Computed values

| Crystal | Space group | Case | Functional | Volume [A^3/atom] | experiment |
|---|---|---|---|---|---|
| InGa2AlS6 | R3, no. 146 | - | DFT-PBE | 19.4 | - |
| Hf2Si2SO7 | Cm, no. 8 | - | DFT-PBE | 12.6 | - |
| Hg6SeS2Te3 | P31m, no. 157 | - | DFT-PBEsol | 30.4 | - |
| tetragonal BaTiO3 | - | -1% uniaxial deformation along [100] | DFT (LDA) | 12.3 | unstrained BaTiO3 (P4mm): volume = 12.86 Å³/atom (diffraction) |
| InBiSe2 | R-3m, no. 166 | - | DFT-PBEsol | 27.4 | - |
| SiC | P-6m2 | - | non-SCC DFTB (tight binding) | 11.6 | SiC (R3m): volume = 10.35 Å³/atom (diffraction) |
| Ca6ZrO8 | Fm-3m, no. 225 | - | DFT-PBEsol | 14.3 | - |
| Li2O | Pn-3m, no. 224 | - | DFT-PBE | 12.1 | Li2O (Fm-3m): volume = 8.23 Å³/atom (diffraction) |